First-principles data

When rhombohedral Zn₄MgS₄Te (112̄0) (R3m, rhombohedral) (5.9 Å slab) is calculated with HISS, the calculated band-gap energy is 3.44 eV.
When hexagonal PbSe (P6₃/mmc, hexagonal) is calculated with r2SCAN (remark: doubtful: the gap is so narrow that the bands may be crossed or inverted), the calculated band-gap energy is 0.11 eV. In the lab, PbSe (phase not stated) shows a band gap of 0.27 eV (bulk).
When MgCdTe2 (Cm) is calculated with sX-LDA, the calculated band-gap energy is 1.90 eV.
When orthorhombic Al₅Ru₆P (001) (Immm, orthorhombic) (12.5 Å slab) is calculated with PBEsol, the calculated band-gap energy is 0.00 eV.
We ran HSE12s on orthorhombic Mo₃V (010) (Immm, orthorhombic) (6.5 Å slab) and found that its calculated band-gap energy is 0.00 eV.
When monoclinic Fe₃S₄ (C2/m, monoclinic) is calculated with TM, the calculated band-gap energy is 0.00 eV.
We ran HSE06+D3 on a nanosheet of monoclinic TiHf₃S₄Se₄ (Pm, monoclinic) (thickness of 2 layers) and found that its calculated band-gap energy is 1.02 eV.
When fluorite NpO₂ (110) (9.4 Å slab) is calculated with HISS, the calculated band-gap energy is 3.52 eV. Experimentally, NpO2 (Fm-3m) has a band gap of 2.85 eV (film, 295 K, optical absorption).
We ran LDA on the (100) surface of Ca3N2 (C2/m) (12.1 Å film) and found that its calculated band-gap energy is 0.51 eV. In experiments on bulk Ca3N2 (α, anti-bixbyite, Ia-3), the band gap is 1.55 eV.
When the (001) surface of LiInSi2O6 (C2/c) (7.6 Å film) is calculated with HSE06, the calculated band-gap energy is 3.28 eV.
We ran r2SCAN+rVV10 on GeSi2 (I41/amd) and found that its calculated band-gap energy is 0.61 eV.
When a (100) film of Sc4TiAs5 (about 8 Å thick ({310} on the underlying cubic axes), with Hf for the outermost Sc) is calculated with HSE06, the calculated band-gap energy is 0.00 eV.